Simulation summary

ZnGa2GeN4 [Pmm2] by HSE12 -> calculated smallest direct gap 2.253 eV [experimental value: ZnGa2GeN4 (alloy, P63mc): band gap 3.02 eV]
zinc molybdenum nitride (ZnMoN2) [P6_3mc] by r²SCAN+rVV10 (remark: doubtful: the gap is so narrow that the bands may be crossed or inverted) -> calculated smallest direct gap 1.488 eV
K3NaMoWO8 [P3m1], +0.5% uniaxial strain along [11-20] by SOGGA -> calculated smallest direct gap 4.642 eV
barium zirconium fluoride (BaZrF6) [Cmme], biaxially strained by +3% in the (001) plane, cell otherwise fixed by evGW@r²SCAN -> calculated smallest direct gap 11.86 eV
BeZn2Te3 [Imm2] by GLLB-SC -> calculated smallest direct gap 2.756 eV
half-Heusler HfPdSn [F-43m], at a pressure of 1 GPa by BEEF-vdW -> calculated smallest direct gap 1.226 eV
gallium aluminum antimonide (GaAl2Sb3) [I-4m2], at a pressure of 0.5 GPa by GW (G0W0@r²SCAN) -> calculated smallest direct gap 1.537 eV
Sr3AsBr3 [Pm-3m] by optB88-vdW -> calculated smallest direct gap 1.654 eV